Simulation summary

DFT (r2SCAN) run on monoclinic Ag₅Li₅Mg₂ (111̄) (C2/m) finished: work function φ = 3.28 eV
Eliashberg theory (on r2SCAN's linear response, with PBEsol's spin-orbit correction) run on monoclinic S₂Te₂Y₃ (C2/m) finished: Sommerfeld coefficient γ (r2SCAN, SOC-corrected where applicable) = 5.10 mJ/(mol K²), T_c (anisotropic Eliashberg, r2SCAN, any SOC correction included) = 0.0 K, dimensionless e-ph coupling constant = 0.25, isotropic Eliashberg T_c (r2SCAN, SOC-corrected where applicable) = 0.0 K, product λ⟨ω²⟩ of EPC constant and mean square phonon frequency in r2SCAN, with any SOC correction = 92 meV², ω_log = 15.3 meV
phonons alone in r2SCAN, at 300 K run on monoclinic Bi₂NiPdSr (P2₁/m) finished: r2SCAN electron mean free path at 300 K = 6.8 nm
r2SCANh run on cubic Lu₂O₃ finished: ΔE_f = -3.88 eV per atom [expt.: formation enthalpy -1877 kJ/mol (powder, 298.15 K, assessed combustion calorimetry)]
hybrid DFT (HSE06) run on rhombohedral Ca₄CdS₅ (R3m) finished: lattice thermal conductivity κ_a at 300 K (Boltzmann transport, HSE06 hybrid functional) = 7.83 W/mK, lattice thermal conductivity along the b axis at 300 K from the Boltzmann transport equation with HSE06 = 7.83 W/mK, lattice thermal cond. κ_latt ∥ c (T = 300 K, HSE06, Boltzmann eq.) = 2.81 W/mK, phonon mean-free-path at a normalised accumulated thermal conductivity of 0.5 at 300 K (Peierls–Boltzmann equation, HSE06) = 20.7 nm, average isotopically pure lattice thermal conductivity at 300 K (BTE, HSE06) = 6.24 W/mK, fraction of the scattering of heat-carrying phonons arising from four-phonon (4ph) processes in an HSE06 Boltzmann transport calculation at 300 K = 11.1 %
hybrid DFT (HSE06) run on tetragonal CsMg₄P₃ (P4/mmm) finished: calculated smallest direct gap = 2.17 eV, bandgap calculated with spin–orbit coupling (SOC) = 2.05 eV
DFT (r2SCAN) run on B2 RhSc (221) finished: specific surface energy = 2.01 J/m2
hybrid DFT (HSE06) run on Cu2ZnSiTe2Se2 (C2) finished: calculated bandgap = 1.39 eV
r2SCAN+rVV10 run on tetragonal Al₂SiTe (I4̄2d) finished: largest eigenvalue of κ_lat (r2SCAN, phonon BTE, T = 300 K) = 16.62 W/mK
DFT (r2SCAN) run on tetragonal Ba₃GaO₅ (I4/mcm) finished: volumetric mass density = 6.02 g/cm^3, formation energy ΔE_cp relative to the most competing phases = 57 meV atom⁻¹, energy of cohesion = 5.09 eV per atom, electronic DOS g(E_F) = 0.58 per eV per atom
a fit to the RPA's screening (on r2SCAN's bands) run on trigonal BrCa₆I₂N₃ (P3̄m1) finished: inverse screening length = 1.27 Å⁻¹
DFT (r2SCAN) run on tetragonal Ga₄Ni₃Rh (104) (P4/mmm), no spin finished: specific surface energy = 1.21 J/m2
r2SCAN+rVV10 run on monoclinic Ag₂GeHgS₃Te (Cm) finished: lowest phonon frequency among zone-center optical and cell-doubling modes (dispersion-corrected r2SCAN) = 15 cm-1
r2SCAN+rVV10 run on tetragonal Ge₂ThZn (I4/mmm) finished: magnetic moment per atom = 0.00 Bohr magnetons per atom
hybrid DFT (HSE06) run on orthorhombic Pm₂Se₃ (Pnma) (remark: 4f levels left out) finished: calculated smallest direct gap = 0.93 eV
DFT (r2SCAN) run on SrLaGa3 (Cmcm) finished: ΔE_f = -0.68 eV per atom